According to PBEsol, RuAl2 (space group I4/mmm) has a DOS near E_F (about ±0.4 eV) of 0.227 states/eV per atom. At the HSE06 level, K2Al2SeS3 (space group P1) shows a calculated bandgap energy of 4.18 eV. According to HSE06, InBiO4 (space group Cmcm) (remark: without LO-TO splitting) has an ω_max(Γ) of 715 cm⁻¹. At the rev-vdW-DF2 level, Tl2PtF6 (space group Fm-3m) (remark: doubtful: it includes the strain energy of another functional's geometry) shows an enthalpy of formation of -1.75 eV per atom. According to LDA, Hf2PdH2 (space group I4/mmm) has a DOS near E_F (about ±0.2 eV) of 0.573 states/eV per atom. At the HISS level, Ba2GaAl (space group R3m) shows a frequency of the lowest Γ-point optical mode (negative values denote imaginary frequencies) of 55.39 cm⁻¹. At the LDA level, Sc2NiAs (space group Amm2) ((001)-plane biaxial strain: -1%) shows a DOS near E_F (about ±0.2 eV) of 0.680 states/eV per atom and a mean carrier speed at the Fermi energy of 2.583 10⁵ m/s. At the HSE06 level, YLuSi2O7 (space group C2) shows an enthalpy of formation of -3.42 eV per atom. According to HSE06+D3(BJ), Y2N (space group R-3m) has an enthalpy of formation of -1.25 eV per atom. At the LDA level, TiMnAu4 (space group C2/m) shows a DOS near E_F (about ±0.2 eV) of 0.557 states/eV per atom, a spin polarisation in the vicinity of the Fermi level of 26.02 % and a maximum atom-resolved spin moment of 3.803 μ_B. At the PBEsol level, LuZr3N4 (space group Cmmm) (remark: without LO-TO splitting) shows an ω_max(Γ) of 550 cm⁻¹. At the AM05 level, W7Cu (space group C2/m) (same cell size and shape as W7Ag) shows a DOS near E_F (about ±0.2 eV) of 0.504 states/eV per atom. According to vdW-DF3-opt2, Ta2ZrTiN4 (space group P3m1) has a volume per atom of 10.6 Å³ per atom. At the r2SCAN level, Ti3Mn (space group Immm) shows a frequency of the lowest Γ-point optical mode (negative values denote imaginary frequencies) of 86.70 cm⁻¹. According to HSE06, MgGeN2 (space group I-42d) has a calculated smallest direct gap of 3.980 eV. As measured, MgGeN2 (Pna21) has a band gap of 4.28 eV (film, optical transmittance). At the DD-PBE0 level, Ag2TlBiCl6 (space group R3) (+3% biaxial (0001) strain at constant perpendicular cell length) shows a calculated bandgap energy of 4.98 eV. At the LDA level, Ga2C (space group P-3m1) shows a volume per atom of 12.4 Å³ per atom. At the HSEsol level, TaV2S6 (space group R-3) shows a total magnetic moment per atom of 0.33 μB/atom. At the PET-OMat-S (machine-learned potential) level, Ba4CuZn (space group P4/mmm) shows a volume per atom of 41.9 Å³ per atom. According to MACE-MPA-0 (machine-learned potential), MnPd5 (space group P4/mmm) (remark: not the ground state) has a G_VRH of 49.73 GPa, an aggregate Young's modulus Y (VRH) of 133.7 GPa, a c11 of 214.0 GPa, a c12 of 78.53 GPa, a c13 of 132.6 GPa and a c33 of 172.8 GPa. At the PBEsol+DMFT level, CoNiW2Sb4 (space group P-3m1) shows a highest long-lived on-site d-electron moment in the paramagnetic (PM) phase of 0.110 μ_B, a max. instantaneous d moment of 1.319 μ_B and an effective mass enhancement of 1.153. At the WC level, CaRh2P2 (space group I4/mmm) shows a DOS near E_F (about ±0.2 eV) of 0.568 states/eV per atom. According to CHGNet 0.3.0 (machine-learned potential), Cu3Te (space group Pm-3m) has a volume per atom of 15.4 Å³ per atom. At the LDA+U level, Ba2CuSe3 (space group Immm) shows a DOS near E_F (about ±0.2 eV) of 0.168 states/eV per atom.